triclinic BaAg2GeSSe3 (space group #1) | SevenNet-l3i5+D3(BJ) (machine-learned potential) | compression modulus 38 GPa
rhombohedral La4Ti3O12 (space group #148) | PET-OMat-S (machine-learned potential) | V/N 13 Å³/atom [lab value: volume = 12.33 Å³/atom (diffraction)]
hexagonal Pt5Cu (space group #189) | EAM (force field) | V/N 14 Å³/atom
monoclinic Ir2BiAsS2 (space group #4) | r²SCAN | V/N 18 Å³/atom
tetragonal KMgAsO4 (space group #82) | r²SCAN | harmonic mean of the directional hole effective masses 5.596 m_e | Hill-averaged shear modulus G_H 11.65 GPa | VRH-averaged elastic modulus E 32.13 GPa | elastic constant C11 80.54 GPa | elastic constant C12 27.95 GPa
orthorhombic BaPbNCl (space group #25), at 3 GPa | r²SCAN | electronic density of states near the Fermi level (within about 0.2 eV) 0.226 states/eV per atom | average v_F 4.113 10⁵ m/s
tetragonal Rb3NiO2 (space group #136), opposite spins on successive (001) layers | HSE06 | net magnetic moment μ 0.0 Bohr magnetons per atom
monoclinic C6H8N2O2 (space group #14) | HSE06+D3(BJ) | calculated band gap 3.3 eV
rhombohedral strontium silicofluoride (space group #148) | HSE06 | calculated minimum direct band gap 9.372 eV
Be2GeSiAs4 (space group I-4) | PET-OMat-S (machine-learned potential) | V/N 20 Å³/atom
orthorhombic GeSc2S2Te2 (space group #44), uniaxial strain ∥ [010]: +1.5% | r²SCAN (remark: doubtful: the gap is so narrow that the bands may be crossed or inverted) | calculated band gap 0.1 eV
cubic vanadium metal (space group #225) | LDA | V/N 13 Å³/atom [lab value: V (Im-3m): volume = 13.83 Å³/atom (298 K, diffraction)]